First-principles data

NaLaMn2Si2 in P4mm / r²SCAN / volume: 20.9 Å³ per atom
OsTeS in No. 198 / vdW-DF3-opt2 / volume: 18.5 Å³ per atom
Bi₄MnTe₄ in No. 166 / r²SCAN+rVV10 / volume: 33.1 Å³ per atom
ZnNiO₂ in No. 166 / r²SCAN+U / volume: 9.4 Å³ per atom
LuSbO₄ in No. 109 / r²SCAN / volume: 12.8 Å³ per atom
Rb₃AuH₅ in No. 140 / r²SCAN / volume: 20.8 Å³ per atom
KTaV₂O₈ in No. 148, no spin / r²SCAN / volume: 14.9 Å³ per atom
tetragonal Mn2B in I4/mcm / r²SCAN / volume: 9.3 Å³ per atom [measured: volume 9.29 Å³/atom (diffraction)]
NaInF₄ in No. 141 / r²SCANh / volume: 11.8 Å³ per atom
KCuI₄ in No. 63 / r²SCAN+rVV10 / volume: 37.2 Å³ per atom
Mn₂SiO₄ (dimanganese silicate) in No. 31 / r²SCAN / volume: 13.7 Å³ per atom [measured: Mn2SiO4 (Pnma): volume 11.62 Å³/atom (diffraction)]
Rb₂PdAs₂ in No. 63 / GGA-PBE / volume: 32.1 Å³ per atom
tetragonal BiOBr in P4/nmm / r²SCAN+rVV10 / volume: 21.0 Å³ per atom [measured: volume 20.64 Å³/atom (diffraction)]
fluorite-type cobalt disilicide in No. 225 / GGA-PBE / volume: 12.8 Å³ per atom [measured: volume 12.87 Å³/atom (diffraction)]
Mg3OsH6 in Cc / r²SCAN / volume: 10.4 Å³ per atom
KReCl₆ in No. 15 / r²SCAN / volume: 26.1 Å³ per atom
SrFeO₄ (strontium ferrate(VI)) in No. 88 / r²SCAN+U / volume: 13.8 Å³ per atom
AgTa₂F₁₂ in No. 2 / r²SCAN+rVV10 / volume: 13.9 Å³ per atom [measured: volume 14.84 Å³/atom (diffraction)]
BeMoO4 in P3121 / r²SCAN / volume: 14.3 Å³ per atom
Mn5N3 in I4/mmm / r²SCAN / volume: 10.7 Å³ per atom
K₂Co(CO₃)₂ in No. 166 / r²SCAN / volume: 12.0 Å³ per atom
Cu₂WO₄ in No. 42 / r²SCANh / volume: 13.1 Å³ per atom [measured: Cu2WO4 (P1): volume 12.58 Å³/atom (diffraction)]
Ru4Os2Cu3 in P-3m1 / GGA-PBE / volume: 13.5 Å³ per atom
CaLa₂Ru in No. 62 / r²SCAN / volume: 31.9 Å³ per atom
TlNiCl₃ in No. 166 / r²SCAN+U+rVV10 / volume: 23.0 Å³ per atom
RbAlTiO₄ in No. 11 / r²SCAN+rVV10 / volume: 13.7 Å³ per atom
Cu2NiTiO4 in P2/m / r²SCAN+U / volume: 11.2 Å³ per atom
NaPd₂GaO₆ in No. 63 / r²SCAN / volume: 13.2 Å³ per atom
Li3SbSe3 in R3c / r²SCAN / volume: 23.0 Å³ per atom
KCaAs in Pnma / r²SCAN+rVV10 / volume: 29.9 Å³ per atom
Co₂CrAsO₆ in No. 146 / r²SCAN+U / volume: 9.9 Å³ per atom
TaNbN2 in Pmm2, no spin / r²SCAN / volume: 10.8 Å³ per atom